Simulation summary

Formula  Space group  Case  Functional  Remark  Top optical phonon [cm⁻¹]  expt.
Rb2KTeH  P4/mmm  -  GGA-PBEsol  without LO-TO splitting  687  -
BaCuSi₂  R3̄m  -  GGA-PBEsol  without LO-TO splitting  297  -
NaAlSe₂  C2/c  (001) biaxial strain, ε = -1.6%  GGA-PBEsol  without LO-TO splitting  408  -
Ba3S2Se  P-3m1  -  r2SCAN meta-GGA  without LO-TO splitting  231  -
Ba₂AlBiO₆  Fm3̄m  -  vdW-DF2  without LO-TO splitting  572  -
L12 Pt₃Ag  -  +0.8% [001] uniaxial strain  HSE06 hybrid DFT  without LO-TO splitting  202  -
BaPtF  R-3m  -  PET-MAD-S 1.6 (machine-learned potential)  without LO-TO splitting  254  -
PdPtNi₂  P4/mmm  in the unit cell of FePtNi₂  SevenNet-0 (machine-learned potential)  without LO-TO splitting  254  -
Pt₃Pd₃Ag₃In₂Si  Cmm2  -  PET-OMat-S (machine-learned potential)  without LO-TO splitting  301  -
Ti₄NiCu₃  P4mm  -  GGA-PBEsol  without LO-TO splitting  312  -
ordered Mg₀.₅Hg₀.₅O  R3̄m  -  DFT-LDA  without LO-TO splitting  691  -
RbHgF  P4/nmm  -  PET-MAD-S 1.6 (machine-learned potential)  without LO-TO splitting  195  -
NbCo₃S₄  P4̄3m  -  GGA-PBEsol  not the ground state; doubtful: the run may have ended in a false, metastable or unconverged electronic or spin state; without LO-TO splitting  426  -
Au₃PSe₄  I4̄2m  -  r2SCAN meta-GGA  without LO-TO splitting  327  -
Mg₂YRu₂  I4/mmm  -  SevenNet-0 (machine-learned potential)  without LO-TO splitting  489  -
Ba₂GaTaO₆  Fm3̄m  -  DFT-LDA  without LO-TO splitting  811  -
Rb₂MgSiO₄  I4̄2m  -  r2SCAN meta-GGA  without LO-TO splitting  872  -
NaSnP  P6₃mc  -  rev-vdW-DF2  without LO-TO splitting  310  -
BClBrI  P2₁/m  -  PET-MAD-S 1.6+D3(BJ) (machine-learned potential)  without LO-TO splitting  873  -
TiAu₄Al  Cmmm  -  EAM (force field)  without LO-TO splitting  206  -
Zr₆Cr₃Ir₂Au  Cmmm  -  r2SCAN meta-GGA  without LO-TO splitting  225  -
ordered Cd₀.₂₅Zn₀.₇₅O  R3m  (112̄0) biaxial strain, ε = -2.4%  r2SCAN meta-GGA  without LO-TO splitting  598  -
Ni₂Al  Cmc2₁  -  GGA-PBEsol  without LO-TO splitting  371  -
MoPt2Au2  P-3m1  -  GGA-PBEsol  without LO-TO splitting  232  -
ordered In₀.₆Ga₀.₂Al₀.₂N  R3m  (101̄0) biaxial strain, ε = +3%  r2SCAN meta-GGA  without LO-TO splitting  735  -
Ba₆Se₃TeS₂  C2/m  -  HSE06 hybrid DFT  without LO-TO splitting  181  -
Hf₂W₃Mn  R3̄m  -  AM05  without LO-TO splitting  311  -
B19 TiAu  Pmma  -  r2SCAN meta-GGA  without LO-TO splitting  211  -
YVS₄  P1̄  -  PET-OMat-S+D3(BJ) (machine-learned potential)  without LO-TO splitting  528  -
ordered GeSSe₀.₅Te₀.₅  P3m1  in the unit cell of Sn₂S₂SeTe  rVV10  without LO-TO splitting  267  -
ZrTa₂C  Cmmm  -  HISS  without LO-TO splitting  773  -
ilmenite-type MgSiO₃  -  +1.5% [0001] uniaxial strain  r2SCAN meta-GGA  without LO-TO splitting  789  unstrained MgSiO3 (R-3): highest zone-centre phonon 802 cm⁻¹ (powder, 293 K, Raman spectroscopy)